First-principles data

Q: What does r²SCAN give for La₂YTa₃O₁₂ [C2/c, monoclinic]?
A: The volume is 13.3 A^3/atom.

Task: estimate the r²SCAN+rVV10 result for Cs₂K₂PdTe₂Cl₂ [Pbam, orthorhombic].
Answer: volume 32.9 A^3/atom

Q: What does r²SCAN+rVV10 give for TlSc₃(BO₃)₄ [R32, rhombohedral]?
A: The volume is 10.7 A^3/atom.

Task: estimate the r²SCAN+rVV10 result for MgRh₂S₄ [Fd-3m, cubic].
Answer: volume 18.3 A^3/atom

Q: What does r²SCAN give for Ba₄SrH₄(CN₂)₃ [R-3m, rhombohedral]?
A: The volume is 19.8 A^3/atom.

Task: estimate the r²SCAN result for TlSbO₃ [P-31c, trigonal].
Answer: volume 18.3 A^3/atom
When TlSbO3 (P6322) is measured, the volume is 17.40 Å³/atom (diffraction).

Task: estimate the r²SCAN result for AlV2O4 [P21/m].
Answer: volume 10.2 A^3/atom
In experiments on AlV2O4 (Fd-3m), the volume is 9.82 Å³/atom (diffraction).

Q: What does r²SCAN+rVV10 give for MgGa₃ [I-42d, tetragonal]?
A: The volume is 19.1 A^3/atom.